Computed values

tetragonal Zn4TeSe3 (#121) | MPB, on r²SCAN+rVV10 with the gap of HSE06 | min. wavelength for anomalous dispersion (negative β_2) in a waveguide: 784 nm
orthorhombic CaPrCrO4 (#36) | r²SCAN+U | volume: 12.6 Å³/atom
AcHg2In (Fm-3m) | r²SCAN+rVV10 | net spin moment: 0.00 Bohr magnetons per atom
spinel ZnSc2O4 | Boltzmann equation in r²SCAN | fractional contribution of intermode tunnelling to κ_ph at room temperature from the phonon Boltzmann equation in r2SCAN: 3.54 % | ratio of largest to smallest principal lattice thermal conductivity at room temperature from the phonon Boltzmann equation at the r²SCAN level: 1.00 | r2SCAN BTE phonon thermal conductivity κ_ph in the direction of poorest heat conduction at room temperature: 15.31 W/m·K | r2SCAN BTE mode-averaged phonon linewidth normalized by frequency at room temperature: 1.76 % | Tr(κ_L)/3 (r2SCAN, T = 300 K): 15.31 W/m·K
rhombohedral GaGeO2 (#166) | r2SCAN | formation energy from the elements: -1.46 eV/atom
orthorhombic Ti6C4As (#63) | r2SCAN | product λ⟨ω²⟩ of EPC constant and mean square phonon frequency in r2SCAN, with any SOC correction: 346 meV² | α²F-weighted log-average phonon energy from r2SCAN, including any correction for SOC: 38.0 meV
tetragonal AgHg2InSe4 (#121) | r²SCAN+rVV10 | formation energy from the elements: -0.36 eV/atom
hexagonal KNi2Ga9 (#189), spin-orbit: if heavy | r²SCAN with the coupling to phonons | r2SCAN electronic specific heat coefficient γ, including any spin-orbit correction: 15.51 mJ/(mol K²)
trigonal Sr6N3I2Br (#164) | r2SCAN | volume: 26.2 Å³/atom
rhombohedral Sc3VO6 (#148), gap: G0W0, wavelength: 193, period: 100, width: 30, height: 150 | r²SCAN+U with the gap of VASP's G₀W₀@r²SCAN, with independent particles | real part of the film's complex refractive index at 193 nm: 2.91 | Im(ñ) of the film at 193 nm: 0.51
brizziite (NaSbO3) | optB86b-vdW | volume: 13.2 Å³/atom [experimental value: volume = 12.92 Å³/atom (diffraction)]
tetragonal YZnPO (#129) | Boltzmann equation in r²SCAN | fractional contribution of intermode tunnelling to κ_ph at room temperature from the phonon Boltzmann equation in r2SCAN: 2.00 % | ratio of largest to smallest principal lattice thermal conductivity at room temperature from the phonon Boltzmann equation at the r²SCAN level: 2.30 | r2SCAN BTE phonon thermal conductivity κ_ph in the direction of poorest heat conduction at room temperature: 4.19 W/m·K | r2SCAN BTE mode-averaged phonon linewidth normalized by frequency at room temperature: 2.00 % | Tr(κ_L)/3 (r2SCAN, T = 300 K): 7.8 W/m·K